DFT results

Task: estimate the DFT-HSE06 result for Al₃Ga₄As₇ (R3) (external pressure of 2 GPa).
Answer: V/N 22.3 Å^3/atom

Q: What does rev-vdW-DF2 give for MoO3 (Cmcm) (+1% uniaxial strain along [100])?
A: The V/N is 12.8 Å^3/atom.
When unstrained MoO3 (Pnma) is measured, the volume is 12.69 Å³/atom (diffraction).

Task: estimate the PET-OMAD-S (machine-learned potential) result for ZrPtPb (F-43m).
Answer: V/N 22.1 Å^3/atom

Task: estimate the DFT-r2SCAN result for CdHg3S4 (Fmm2).
Answer: V/N 26.0 Å^3/atom

Q: What does DFT-r2SCAN give for Bi₄InAlSe₈ (P2/m) (-2% [100] uniaxial strain)?
A: The V/N is 27.5 Å^3/atom.

Q: What does DFT-HSE06 give for Fe₂Al₂BaO₇ (P6₃/m) (external pressure of 4.5 GPa)?
A: The V/N is 12.2 Å^3/atom.

Task: estimate the DFT-r2SCAN result for CuCNSe (P6₃mc).
Answer: V/N 19.5 Å^3/atom

Q: What does PBEsol+D3(BJ) give for Al₃Ag₂Sr (P6/mmm)?
A: The V/N is 19.0 Å^3/atom.

Task: estimate the PET-OMat-S (machine-learned potential) result for ordered Si₀.₅Sn₀.₅ (Cm) ((001)-plane biaxial strain: -1.5%).
Answer: V/N 29.8 Å^3/atom

Q: What does DFT-PBEsol give for SrFe2Se4 (I4/m) (+2.4% biaxial strain in the (001) plane)?
A: The V/N is 22.0 Å^3/atom.

Q: What does PBEsol+D3(BJ) give for Hg₅MgTe₆ (P3m1) (+1% [112̄0] uniaxial strain)?
A: The V/N is 32.6 Å^3/atom.

Q: What does rev-vdW-DF2 give for NbTi3Se6Te2 (P3m1)?
A: The V/N is 23.3 Å^3/atom.

Task: estimate the DFT-PBEsol result for PbCr (P2₁3) (remark: not the ground state).
Answer: V/N 20.5 Å^3/atom

Task: estimate the DFT-PBEsol result for Ni₃Pt (I4/mmm).
Answer: V/N 11.7 Å^3/atom

Task: estimate the DFT (LDA) result for Al₂Ir₂FeMnNb₂ (P4̄m2) ((001)-plane biaxial strain: +1.5%).
Answer: V/N 13.8 Å^3/atom

Task: estimate the DFT-r2SCAN result for Pu₅Si₃ (I4/mcm).
Answer: V/N 23.3 Å^3/atom
When it is measured, the volume is 22.16 Å³/atom (diffraction).

Q: What does PET-MAD-S 1.6 (machine-learned potential) give for Co₂Ru₁₀Mo₃Ta (I4/mmm) (external pressure of 10 GPa)?
A: The V/N is 13.2 Å^3/atom.

Task: estimate the DFT-HSE06 result for zinc germanium phosphide (Fdd2).
Answer: V/N 20.1 Å^3/atom
Experiment gives ZnGeP2 (I-42d) a volume of 20.05 Å³/atom (diffraction).

Task: estimate the DFT-PBEsol result for Ga₅IrU (P4/mmm) (+0.5% [100] uniaxial strain).
Answer: V/N 17.5 Å^3/atom
Experimentally, unstrained Ga5IrU (P4/mmm) has a volume of 17.96 Å³/atom (diffraction).

Task: estimate the DFT-PBEsol result for D019 SnTi₃ (P6₃/mmc).
Answer: V/N 17.3 Å^3/atom

Task: estimate the LAK result for TiW2Cu (P4mm) (remark: doubtful: the pseudopotential, basis or grid may have caused an error).
Answer: V/N 15.4 Å^3/atom

Q: What does PET-OMat-S (machine-learned potential) give for Zn₄HgCd₃Se₈ (R3m)?
A: The V/N is 26.8 Å^3/atom.

Task: estimate the HSE06+D3(BJ) result for Zr₂WNbS₈ (P3m1) (external pressure of 1.5 GPa).
Answer: V/N 18.7 Å^3/atom

Task: estimate the DFT-r2SCAN result for Zn₅CdS₅Se (P3m1).
Answer: V/N 20.9 Å^3/atom